First-principles data

compound & symmetry & system & expt. & theory & remark & result \\
\hline
Mg$_{3}$ZnSn$_{2}$O$_{8}$ & #44 & - & - & r2SCAN & - & lattice parameter a 6.027 Å; lattice parameter b 6.218 Å; lattice constant c 8.591 Å \\
CaNi4O8 & R-3m & - & - & r2SCAN & - & lattice parameter a 5.657 Å; lattice constant c 16.69 Å \\
brownmillerite dicalcium aluminate & - & Co incorporated on the Ca sublattice, on 1 of 8 sublattice sites & - & HSE06 & - & lattice parameter a 14.23 Å; lattice parameter b 5.389 Å; lattice constant c 5.221 Å; mean distance between the dopant and its 7 nearest neighbours 2.295 Å; change in cell volume per atom -1.419 % \\
Ca$_{2}$Ir$_{2}$GaAl & #15 & Ag incorporated on the Ir sublattice, on 1 of 8 sublattice sites & - & r2SCAN & - & lattice parameter a 8.383 Å; lattice parameter b 14.03 Å; lattice constant c 5.939 Å; mean distance between the dopant and its 4 nearest neighbours 2.690 Å; change in cell volume per atom 1.916 % \\
orthorhombic SiS2 & Ibam & Bi substituting for Si, 1 in 16 & - & r2SCAN+rVV10 & - & lattice parameter a 5.405 Å; lattice parameter b 9.853 Å; lattice constant c 5.597 Å; mean distance between the dopant and its 4 nearest neighbours 2.587 Å; change in cell volume per atom 1.949 % \\
BaZnIn3 & I4mm & Hg substituting for Zn, 1 in 5 & - & r2SCAN & - & lattice parameter a 4.818 Å; lattice constant c 12.00 Å; mean distance between the dopant and its 5 nearest neighbours 2.915 Å; change in cell volume per atom 1.435 % \\
LaGa2Al4 & Cmmm & - & - & r2SCAN & - & lattice parameter a 4.257 Å; lattice parameter b 14.87 Å; lattice constant c 4.249 Å; theoretical density 4.771 g/cm^3; average distance from each atom to its closest neighbor 2.689 Å; separation of the closest pair of atoms 2.522 Å \\
Ca2Pd6Sb & C2/m & Au substituting for Pd (10-fold site), 1 in 24 & - & r2SCAN & - & lattice parameter a 9.912 Å; lattice parameter b 5.693 Å; lattice constant c 6.314 Å; mean distance between the dopant and its 10 nearest neighbours 2.871 Å; change in cell volume per atom 0.548 % \\
ScPt$_{2}$Zn & #194 & - & - & r2SCAN & - & lattice parameter a 4.270 Å; lattice constant c 8.594 Å \\
BaPd$_{2}$Sb$_{2}$ & #129 & Bi incorporated on the Sb sublattice (4-fold site), on 1 of 12 sublattice sites & - & r2SCAN & - & lattice parameter a 4.781 Å; lattice constant c 10.80 Å; mean distance between the dopant and its 4 nearest neighbours 2.825 Å; change in cell volume per atom 0.616 % \\
orthorhombic lanthanum indate & - & Re incorporated on the In sublattice, dopant: Re, 12.5% & - & HSE06 & - & lattice parameter a 5.965 Å; lattice parameter b 8.171 Å; lattice constant c 5.681 Å; mean distance between the dopant and its 6 nearest neighbours 2.102 Å; change in cell volume per atom -1.070 % \\
MoAs2 & C2/m & - & a = 9.062, b = 3.296, c = 7.715 Å (monoclinic OsGe2-type, C12/m1 setting, powder XRD, on the paper's own axes) & r2SCAN & - & lattice parameter a 9.070 Å; lattice parameter b 3.325 Å; lattice constant c 7.743 Å \\
Hf2Cr3Mn & R-3m & - & - & r2SCAN & - & lattice parameter a 4.962 Å; lattice constant c 12.15 Å \\
scheelite-type barium tungstate & #88 & Fe incorporated on the W sublattice, on 1 of 4 sublattice sites & - & r2SCAN & - & lattice parameter a 5.577 Å; lattice constant c 12.80 Å; mean distance between the dopant and its 4 nearest neighbours 1.644 Å; change in cell volume per atom -1.448 % \\
Fe$_{2}$PtPdGaSi & #99 & - & - & r2SCAN & - & lattice parameter a 3.548 Å; lattice constant c 6.482 Å; theoretical density 10.40 g/cm^3; average distance from each atom to its closest neighbor 2.429 Å; avg. distance from Ga to its 9 NNs 2.549 Å \\
Ba$_{2}$CuGeSi$_{2}$ & #69 & - & - & r2SCAN & - & lattice parameter a 8.429 Å; lattice parameter b 10.04 Å; lattice constant c 14.59 Å \\
AgCuHgSiSe4 & I-4 & Cd substituting for Hg, 1 in 4 & - & r2SCAN & - & lattice parameter a 5.860 Å; lattice constant c 11.21 Å; mean distance between the dopant and its 4 nearest neighbours 2.695 Å; change in cell volume per atom -0.117 % \\
Y$_{6}$Zn$_{5}$Sn & #71 & - & - & r2SCAN & - & lattice parameter a 5.087 Å; lattice parameter b 7.195 Å; lattice constant c 15.30 Å \\
GaS (gallium(II) sulfide) & #166 & I incorporated on the S sublattice, on 1 of 14 sublattice sites & - & r2SCAN+rVV10 & - & lattice parameter a 3.610 Å; lattice constant c 23.67 Å; mean distance between the dopant and its 3 nearest neighbours 2.760 Å; change in cell volume per atom 3.041 % \\
anatase TiO2 & I41/amd & Rh substituting for Ti, 1 in 10 & - & r2SCAN & - & lattice parameter a 3.801 Å; lattice constant c 9.506 Å; mean distance between the dopant and its 6 nearest neighbours 1.974 Å; change in cell volume per atom 0.413 % \\
SnSi$_{5}$N$_{8}$ & #6 & B incorporated on the Si sublattice (site 5 of 5), on 1 of 10 sublattice sites & - & r2SCAN & - & lattice parameter a 7.652 Å; lattice parameter b 2.956 Å; lattice constant c 7.729 Å; mean distance between the dopant and its 4 nearest neighbours 1.681 Å; change in cell volume per atom -2.470 % \\
Pu2Pt2In & P4/mbm & Sn substituting for In, 1 in 6 & - & PBEsol & not the ground state & lattice parameter a 7.554 Å; lattice constant c 3.772 Å; mean distance between the dopant and its 4 nearest neighbours 2.968 Å; change in cell volume per atom -0.048 % \\
V$_{4}$C$_{3}$Si & #194 & - & - & r2SCAN & - & lattice parameter a 2.925 Å; lattice constant c 21.76 Å \\
Ti$_{5}$Fe$_{4}$Rh & #123 & - & - & PBEsol & - & lattice parameter a 2.939 Å; lattice constant c 14.83 Å; theoretical density 7.331 g/cm^3; average distance from each atom to its closest neighbor 2.533 Å; separation of the closest pair of atoms 2.510 Å \\